Pb2B2S5 (P41212): theory against experiment

Volume: calculated: r²SCAN 20.48 Å³/atom | expt.: 19.92 Å³/atom (diffraction)